Calculated properties

Crystal, Symmetry, Functional, Volume [Å³ per atom], measured
As4O7, R-3m, r²SCAN+D4, 15.3, -
YPO4, I41/a, r2SCAN, 10.8, YPO4 (I41/amd): volume 11.90 Å³/atom (diffraction)
BiNbSe2, P63/mmc, r2SCAN, 24.4, -
HoTiO3, Pnma, r2SCAN, 11.3, -
YSnAs2, P4/mmm, r²SCAN+rVV10, 24.4, -
CsRh2Se2, I4/mmm, r²SCAN+rVV10, 23.7, -
CuZrS2, P3m1, r2SCAN, 18.1, -
LiIn2Te3I, Cm, r²SCAN+rVV10, 35.6, -